Formula  Space group  System  experimental value  Theory  Remark  Volume [Å³/atom]
Ba$_{3}$MgO$_{4}$  Pmmm, orthorhombic  -  -  MACE-MPA-0 (machine-learned potential)  -  19.2
Hf$_{2}$InC  R$\bar{3}$m, rhombohedral  -  -  TM  -  17.2
SrRu$_{2}$GeAs  I4mm, tetragonal  biaxial ε$_{∥}$ = +3%, (001) plane  -  PET-OMat-S (machine-learned potential)  -  20.4
Na$_{2}$LaBiTe$_{4}$  P2/m, monoclinic  -  -  DFT (PBEsol)  -  32.8
MoIr$_{3}$  P6$_{3}$/mmc, hexagonal  biaxial ε$_{∥}$ = -0.75%, (0001) plane  unstrained MoIr3 (P63/mmc): volume = 14.29 Å³/atom (diffraction)  DFT (PBEsol)  -  14.1
HfNbF$_{6}$  Fm$\bar{3}$m, cubic  -  -  vdW-DF3-opt2  doubtful: a missing or small moment may come from starting with too little spin, or none  17.8
V$_{4}$MoAl  P4/mmm, tetragonal  at 4 gigapascals  -  MACE-MPA-0 (machine-learned potential)  -  13.7
hcp Ru  P63/mmc  -1.5% uniaxial strain along [11-20]  unstrained Ru (P63/mmc): volume = 13.57 Å³/atom (diffraction)  r2SCAN meta-GGA  -  13.4
Li$_{2}$ZrO$_{3}$  C2/c, monoclinic  -  -  DFT (PBEsol)  -  11.9
BaCa$_{2}$PBi  P4mm, tetragonal  -  -  PET-MAD-S 1.6 (machine-learned potential)  -  38.7
Ti$_{2}$GeSSe$_{5}$  P3m1, trigonal  -  -  rVV10  -  22.3
MoNi  P21/m  -  -  mBEEF  -  12.7
CdHg$_{3}$Te$_{4}$  R3m, rhombohedral  at 0.5 gigapascals  -  r2SCAN meta-GGA  -  35.0
Mo$_{4}$Se$_{7}$S  Cm, monoclinic  -  -  rVV10  -  21.5
InAsO$_{4}$  Cmcm, orthorhombic  -  -  r2SCAN meta-GGA  -  13.2
ZrHf$_{2}$CN$_{2}$  Imm2, orthorhombic  -  -  DFT (PBEsol)  -  11.8
BiTeF  P6$_{3}$mc, hexagonal  biaxial ε$_{∥}$ = -2%, (0001) plane  -  PET-MAD-S 1.6 (machine-learned potential)  -  27.5
L12 CrPd$_{3}$  -  -  -  r2SCAN meta-GGA  not the ground state  14.7
VWPd$_{2}$  Cmmm, orthorhombic  -  -  TPSS  -  14.5
2H-YCuO$_{2}$  -  biaxial ε$_{∥}$ = -0.5%, (0001) plane  -  DFT (PBEsol)  -  14.9
Au$_{2}$HgSiS$_{2}$Se$_{2}$  C2, monoclinic  -  -  DFT (PBEsol)  -  23.6
VTiCN  R3m, rhombohedral  -  -  SevenNet-0 (machine-learned potential)  -  9.4
Ba2TiTaO6  P4/mmm  -  -  r2SCAN meta-GGA  -  13.3
MgZnPt$_{2}$O$_{6}$  R3, rhombohedral  -  -  r2SCAN meta-GGA  -  10.6